Formula  Space group  Case  Theory  Remark  Result  measured
HfZr3S8  P-4m2  -  r2SCAN+rVV10  -  average volume per atom 20.5 A^3/atom  -
Si2AsP  -  2D form, biaxial in-plane strain ε = -1%  AM05  -  IP 5.41 eV  -
TaW  Pm-3m  -  revPBE  doubtful: it includes the strain energy of another functional's geometry  total energy with respect to the P2/m structure -46.19 meV atom⁻¹  -
Sn3C2Ge  Imm2  -  DFT (PBEsol)  -  crystallographic density Dx 6.455 g/cm³; nearest-neighbor distance averaged over all atoms 2.261 Å; lattice constant a 3.759 Å; length of lattice vector b 11.44 Å; lattice parameter c 5.418 Å; mean first-shell distance at the Sn site 2.224 Å  -
LuGaN2  P4/mmm  -  DFT (PBEsol)  -  average volume per atom 11.6 A^3/atom  -
W4S3Te5  P3m1  -  DFT-LDA  -  ΔEf -0.38 eV per atom  -
Rb2CaHfSe4  C2/m  ε_[100] = +3.6%, uniaxial  DFT (PBE)  -  elastic strain energy 6.060 meV atom⁻¹; longitudinal stress in uniaxial tension (+) or compression (−) 1.854 GPa  -
LiNbO2 (lithium niobite)  P6_3/mmc  P = 1.5 GPa  r2SCAN meta-GGA  -  average volume per atom 9.4 A^3/atom  LiNbO2 (P63/mmc) at ambient pressure: volume = 9.66 Å³/atom (diffraction)
Heusler FeCo2Ge  -  P = 10 GPa  DFT (PBE)  -  lattice constant a 5.643 Å; crystallographic density Dx 9.105 g/cm³; nearest-neighbor distance averaged over all atoms 2.444 Å; minimum first-shell distance around Ge 2.444 Å; distance from Ge to its farthest first-shell neighbor 2.444 Å; volumetric change -4.734 %  FeCo2Ge (Fm-3m) at ambient pressure: a = 5.743 Å
Sn3ZnO4  -  2D form, biaxial in-plane strain ε = +4.5%  DFT (PBEsol)  doubtful  IP 5.13 eV  -
Fe2Co3Pt  Cmmm  -  DFT (PBE)  without LO-TO splitting  highest phonon wavenumber at q = 0 (without LO–TO splitting) 280 1/cm  -
AuScBr4  C2/m  -  DFT (PBE)  -  theoretical smallest direct gap 0.717 eV  -